Computed values

Cs2HgTe [No. 225] | hybrid DFT (HSE06) | calculated smallest direct gap 2.472 eV
CsBa2AsBr2 [No. 187], (0001)-plane biaxial strain: +1.5%, cell clamped out of plane | DFT-PBE | calculated smallest direct gap 1.053 eV
ScInN2 [R-3m], -3.6% biaxial strain in the (0001) plane | GW (G₀W₀@PBE) | calculated smallest direct gap 3.559 eV
LaInSc2O6 [No. 146], with the lattice vectors of LaYSc2O6 | DFT-PBE | calculated smallest direct gap 3.066 eV
ordered InP0.4As0.4Sb0.2 [No. 119] | PBEsol0 | calculated smallest direct gap 0.966 eV
tetragonal BaTiO3, (001) in-plane biaxial strain of -3.6% | HSE03 | calculated smallest direct gap 3.995 eV; vs measured: unstrained BaTiO3 (tetragonal, P4mm): smallest direct gap = 3.13 eV (single crystal, 298 K, from k^2 extrapolation, optical absorption edge)
LaYS3 [No. 156], +1% uniaxial strain parallel to [11-20] | GW (G₀W₀@PBE) | calculated smallest direct gap 3.059 eV; vs measured: unstrained LaYS3 (P21/m): band gap = 2.0 eV (at an unstated temperature)
LaTaO4 [No. 13] | HSE06@PBE | calculated smallest direct gap 6.188 eV